First-principles data

cubic BAs, r²SCAN-relaxed geometry
functional: G0W0@r2SCAN
calculated bandgap energy: 2.04 eV
experiment: band gap = 1.82 eV (cubic (zinc blende), single crystal, 300 K, UV-visible absorption)

1:2 ordered perovskite Ba3MgTa2O9
functional: r2SCAN+rVV10, corrected for spin-orbit coupling
ΔEf: -3.38 eV/atom

BiTeCl (P63mc), on the r2SCAN+rVV10 structure
functional: evGW0
calculated bandgap energy: 2.17 eV
experiment: band gap = 0.77 eV (an absorption edge that doping may raise slightly, at 5 K, by infrared transmission, on thin flakes)

chalcopyrite AgGaTe2
functional: RPBE
calculated smallest valence-to-conduction band separation at the same k-point: 0.18 eV
experiment: band gap = 1.35 eV (chalcopyrite)